r2SCAN meta-GGA gives a (0001) slab of Al4Cu2Fe [#166] (thickness t = 19.7 Å) a magnetic moment of 0.16 μB/atom.
DFT (PBEsol) gives Pb substituting for Li (6-fold site) in Cs2Li3At5 [C2/m] (1 in 9) a substitution energy E_sub of 2.42 eV.
HSE06 hybrid DFT gives Sb_Se (next to 1 Cd and 3 Hg) in HgCd2SSe2 [#156] (1 of 8 replaced) (remark: doubtful: it includes the strain energy of another functional's geometry) a substitution energy E_sub of 1.77 eV.
DFT (PBEsol) gives Ag substituting for Cu in CaRhCu4 [F-43m] (1 in 16) an electronic DOS in a window of about ±0.4 eV centered on the Fermi energy of 0.409 states/eV per atom.
r²SCAN+SOC predicts that the (010) surface of ScHf5C6 [C2/m] (14.7 Å film) (remark: doubtful: it includes the strain energy of another functional's geometry) has a specific surface energy of 3.70 J m⁻².
r²SCAN-L predicts that Sc_Ti in TiZr2Si2 [#127] (1 of 6 replaced) (remark: doubtful: it includes the strain energy of another functional's geometry) has a substitution energy E_sub of 0.13 eV.
DFT (PBEsol) gives Pt_In in In (indium) [#139] (1 of 32 replaced) an electronic DOS in a window of about ±0.4 eV centered on the Fermi energy of 0.444 states/eV per atom.
r²SCAN+D3(BJ)-ATM gives TiSiO4 (titanium orthosilicate) [#113] an orientationally averaged effective hole mass (harmonic average) of 1.831 m_0.
HSE06 hybrid DFT predicts that a (110) slab of Cu4PdPt5 [#123] (thickness t = 3.9 Å) has a work function of 5.29 eV.
DFT (PBEsol) predicts that HfScMg [#129] has a wavenumber of the lowest-lying optical phonon at the Brillouin zone centre (negative if imaginary) of 64.65 1/cm.
DFT (PBEsol) gives a (001) slab of SnPb2S3 [#71] (thickness t = 6.2 Å) a specific surface energy of 0.56 J m⁻².
N12 gives Pt2In3Ga [Pn-3m] a mixing energy relative to PtIn2 and PtGa2 in the Fm-3m structure of 42.07 meV/atom.
MACE-MPA-0 (machine-learned potential) predicts that Ga2Ti2Y2B [#12] has an E_form of -0.33 eV per atom.
DFT (PBEsol) gives a (110) slab of CuIrRu [#129] (thickness t = 7.6 Å) a specific surface energy of 2.98 J m⁻².
r2SCAN meta-GGA gives the (100) surface of Ta3Mo5 [I4mm] (4.5 Å film) a work function of 4.54 eV.
r2SCAN meta-GGA predicts that a (100) slab of Ni3Rh [#139] (thickness t = 5.3 Å) has a magnetic moment of 0.89 μB/atom.
DFT (PBEsol) predicts that Co3RuLa2 [#194] has a cell parameter a of 5.137 Å, a c of 8.410 Å, a density of 9.601 g/cc, a mean nearest-neighbor separation of 2.684 Å and a smallest interatomic separation of 2.523 Å.
MACE-MPA-0 (machine-learned potential) gives V_Mg (q = 0) in Pd3MgO6 [#65] (40-atom cell, chemical potentials of the pure elements) a formation enthalpy of 7.10 eV.
r2SCAN meta-GGA predicts that V_Ba (q = 0) (next to 4 Ba and 8 Sr) in ordered Ba2.5Sr2.5Mg [#12] (36-atom cell, chemical potentials of the pure elements) has a formation enthalpy of 1.03 eV.
r2SCAN meta-GGA gives ordered La2Y2Sn1.5Ge0.5O [#38] a calculated bandgap energy of 0.00 eV.
DFT (PBEsol) predicts that Cd_Ge in Co7Hf4Ge6 [#229] (doped with 8.33% cadmium) has an electronic DOS in a window of about ±0.4 eV centered on the Fermi energy of 0.454 states/eV per atom.
r²SCAN+SOC predicts that Pt6CuAgZn [Fmm2] (remark: doubtful: it includes the strain energy of another functional's geometry) has an E_form of -0.14 eV per atom.
PBEsol+D3(BJ) predicts that V_Al (q = 0) (site 3 of 3) in Al3PAs2 [#5] (48-atom cell, chemical potentials of the pure elements) (remark: doubtful: it includes the strain energy of another functional's geometry) has a formation enthalpy of 4.47 eV.
r²SCAN+D3(BJ) gives V_Zr (q = 0) (site 2 of 2) in MoZrN2 [#148] (periodic cell with 48 atoms) an electronic DOS in a window of about ±0.4 eV centered on the Fermi energy of 0.334 states/eV per atom.
r²SCAN+D3(BJ)-ATM+SOC predicts that a (11-20) slab of LuTeH [#187] (thickness t = 9.6 Å) has a CBM depth below vacuum of 3.26 eV.
r2SCAN meta-GGA gives Te_P in TaP (tantalum phosphide) [#109] (1 of 18 replaced) a substitution energy E_sub of 2.90 eV.
PET-MAD-S 1.6 (machine-learned potential) predicts that SnPd2Y [#194] has a c44 of 39.29 GPa, a Voigt-Reuss-Hill Poisson ratio ν_VRH of 0.322, a longitudinal sound speed in the polycrystalline material of 4.319 km s⁻¹, a polycrystalline transverse sound velocity of 2.215 km s⁻¹ and a Debye temperature (elastic) of 271.3 K. In experiments on SnPd2Y (Fm-3m), the Debye temperature is 165 K (calorimetric, specific heat).
DFT (PBEsol) gives N substituting for O (next to 2 Fe and 2 Ti) in FeTi2O5 [P-1] (1 in 20) (remark: doubtful: it relaxed to a cell whose proportions differ from the given one's by over 8%) a total magnetization of the cell of 0.051 Bohr magnetons and a largest local magnetic moment (spin contribution) of 3.454 Bohr magnetons.
r2SCAN meta-GGA predicts that Ga2AlN2P [Imm2] has a CBM effective mass of 0.18 m_0.
DFT (PBEsol) gives a film, in (101) orientation, of Bi2Ti (~9 Å thick) an electronic DOS in a window of about ±0.2 eV centered on the Fermi energy of 0.785 states/eV per atom.
MS-PBEl predicts that ordered BaTe0.5Se0.5 [#123] has a mean atomic volume of 35.6 Å³/atom.
DFT (PBEsol) gives a (0001) slab of Co3Nb [#166] (thickness t = 14.4 Å) a mean nearest-neighbor separation of 2.461 Å, a vertical distance between the film's topmost and bottommost nuclei of 12.28 Å and a smallest interatomic separation of 2.398 Å.